First-principles data

Within r²SCAN + SOC, perovskite-type YRh$_3$B [Pm$\bar{3}$m] is found to have a spin-only saturation magnetization μ₀M_s of 0.07 T.
Within r²SCAN+rVV10, C$_{14}$H$_{30}$N$_2$O$_{14}$ [P$\bar{1}$] is found to have an electric field gradient (EFG) V$_{zz}$ at nitrogen nuclei of -2.79 ×10²¹ V/m², an asymmetry parameter η of the N EFG tensor of 0.16, a magnitude of e²qQ/h at the N site of 1.38 MHz and a highest N NQR frequency of 1.09 MHz.
C24H14O [P21] was studied in r²SCAN+rVV10, where its mean net atomic charge of C from Bader analysis equals 0.00 e, its mean net atomic charge of H from Bader analysis equals 0.09 e and its mean net atomic charge of O from Bader analysis equals -1.18 e.
Within r²SCAN, ZrIrPdGa [F$\bar{4}$3m] is found to have a heat of formation of -0.76 eV atom⁻¹.
Within r²SCAN, TlGaCr2O8 [P-3m1] is found to have an effective mass of electrons of 5.10 m₀.
Within r²SCAN, LiPuIr [P4/nmm] is found to have a heat of formation of -0.49 eV atom⁻¹.
La$_2$YAl$_2$ [Immm] was studied in r²SCAN, where its volume-normalized absorption cross section of a small nanosphere in water (400–700 nm) equals 18 μm²/μm³ and its volume-normalized absorption cross section of a small nanosphere in water (700–1350 nm) equals 5.1 μm²/μm³.
Within r²SCAN, Ti6CP2 [P-62m] is found to have a CIE L* of 81, a colour parameter a* of 0.00, a CIELAB b* of 16 and a C* of 16.
BaAgScTe$_3$ [Cmcm] was studied in r²SCAN+rVV10, where its energy offset between the first and second valence bands equals 0.06 eV.
LiB(OH)$_4$ [Pbca] was studied in r²SCAN, where its volume per atom equals 7.6 Å³ per atom. Measurements on it find a volume of 7.76 Å³/atom (120 K, diffraction).
MnPdTeO$_6$ [P$\bar{3}$1c] was studied in r²SCAN+U, where its ⟨V$_{Bader}$⟩(Mn) equals 10.1 Å3, its ⟨V$_{Bader}$⟩(Pd) equals 10.9 Å3, its ⟨V$_{Bader}$⟩(Te) equals 8.7 Å3 and its ⟨V$_{Bader}$⟩(O) equals 12.5 Å3.
BaSn$_3$S$_4$ [Cmcm] was studied in r²SCAN+rVV10, where its computed electronic band gap equals 0.25 eV.